Computed values

Formula; Space group; System; expt.; Theory; Remark; Result
Co5Al3; Cmmm, #65; -; -; SevenNet-0 (machine-learned potential); -; K0 171 GPa
Ca3ZnAl3Sn2; P-62m, #189; (10-10) face, 6.3 Å film; -; HSE; -; density of states within about 0.2 eV of the Fermi energy 0.465 states/eV per atom
PtVMoSe6; -; neutral Se vacancy (next to 2 Mo and 1 V) in a sheet, 27-atom cell; -; MS-PBEl; -; density of states within about 0.4 eV of the Fermi energy 0.370 states/eV per atom
MgTi2Pt2; P4/mbm, #127; -; -; EAM (force field); doubtful: it relaxed to a cell whose proportions differ from the given one's by over 8%; volume 18 Å³/atom
Nb2MoSe6; C2/m; -; -; rVV10; -; enthalpy of formation -0.7 eV per atom
In7NP3As3; Imm2, #44; -; -; HSE; -; "calculated largest gap near EF 0.512 eV; calculated E_LUMO − E_HOMO 0.512 eV"
β-PbO2; -; (100) face, 5.0 Å film; -; N12; -; electron affinity (EA) 6.8 eV
TiPtS3Te; P3m1; -; -; LDA; doubtful: it includes the strain energy of another functional's geometry; enthalpy of formation -0.8 eV per atom
rock-salt ScP; -; -; band gap = 1.1 eV; LDA; -; calculated Eg 0.0 eV
CdHg3Sn2Si2P8; C2, #5; -; -; PET-MAD-S 1.6 (machine-learned potential); -; "S-wave velocity of the polycrystalline material 2.387 km s⁻¹; θD from the mean sound velocity 277.7 K"
Rh3Al4; R-3m, #166; (0001) face, 20.2 Å film; -; SCAN+rVV10; -; density of states within about 0.2 eV of the Fermi energy 0.447 states/eV per atom
CaPtPdGa2; P4/nmm, #129; (100) face, 6.1 Å film; -; HSE; doubtful; density of states within about 0.2 eV of the Fermi energy 0.294 states/eV per atom
Sr2CrN3; P-1, #2; -; volume = 15.60 Å³/atom (173 K, diffraction); r²SCAN+rVV10; -; volume 15 Å³/atom
Ti4AuAsN2; P-6m2, #187; tin-on-arsenic substitution (SnAs), 1 in 4; -; r²SCAN; -; ΔE_sub 1.9 eV
Zr3FeAl3Si2; P31m, #157; -; -; r²SCAN; -; density of states within about 0.4 eV of the Fermi energy 0.596 states/eV per atom
Sr5Bi2O2; P4/mmm, #123; calcium-on-strontium substitution (CaSr) (14-fold site), 1 in 20; -; PET-OMat-S (machine-learned potential); -; ΔE_sub -0.2 eV
MgPdGa; I4mm, #107; (100) face, 8.1 Å film; -; WC; -; density of states within about 0.2 eV of the Fermi energy 0.336 states/eV per atom
InNiGe; F-43m; (110) surface, 4.2 Å film; -; HSE; doubtful: it includes the strain energy of another functional's geometry; surface formation energy 1.0 J/m²
Pd2ZnIn2; P4/mbm, #127; (100) face, 10.3 Å film; -; rev-vdW-DF2; -; vacuum work function 4.6 eV
YSc2Pd4In; R-3m, #166; -; -; GGA-PBEsol; -; K0 120 GPa
FrVTe2; C2/c, #15; cesium-on-francium substitution (Cs(Fr)), 25% Cs; -; B1WC; doubtful; "calculated largest gap near EF 0.941 eV; calculated E_LUMO − E_HOMO 0.941 eV"
alpha-AgGaO2; R-3m, #166; selenium-on-silver substitution (SeAg), 1 in 7; -; GGA-PBEsol; doubtful; "total magnetic moment per cell 0.220 μB; largest local spin magnetic moment μ_spin 0.040 μB"
AgCd2TlS4; I-42m, #121; -; -; r²SCAN; -; "stiffness matrix element C44 21.55 GPa; isotropic Poisson ratio (VRH) 0.384; speed of sound (longitudinal, polycrystalline) 3.772 km s⁻¹; S-wave velocity of the polycrystalline material 1.639 km s⁻¹; θD from the mean sound velocity 187.3 K"
InAl2Sb3; C2; (100) surface, 13.3 Å film; -; MS-PBEl; -; calculated Eg 0.9 eV
Mg2SiO4; I-42d, #122; neutral silicon self-interstitial (Si(i)), 56-atom cell; undoped Mg2SiO4 (forsterite, Pnma): band gap = 8.7 eV (300 K, normal-incidence specular reflectance); DD-RSH-CAM; -; "calculated largest gap near EF 5.180 eV; calculated E_LUMO − E_HOMO 5.180 eV"
K2BaCd2Te4; C2/m; -; -; GGA-PBEsol; -; calculated smallest valence-to-conduction band gap at the same k-point 1.294 eV
Hf2Ag5Au3; Amm2; -; -; r²SCAN; -; volume 18 Å³/atom
InGa4BP6; P3m1, #156; germanium-on-phosphorus substitution (GeP) (site 5 of 6), 1 in 24; -; HSE; doubtful: it includes the strain energy of another functional's geometry; ΔE_sub 2.1 eV
Li3LaAs2; P-3m1; (10-10) surface, 7.5 Å film; -; r²SCAN+D3(BJ); -; ionization potential 3.8 eV
W2RuPt; I4/mmm; (100) surface, 5.8 Å film; -; GGA-PBEsol; -; vacuum work function 4.8 eV
Os4Si3Ge; R3; -; -; HSE; -; calculated Eg 1.1 eV
Mg5HfAu6; C2/m, #12; (100) face, 13.9 Å film; -; HISS; -; density of states within about 0.2 eV of the Fermi energy 0.292 states/eV per atom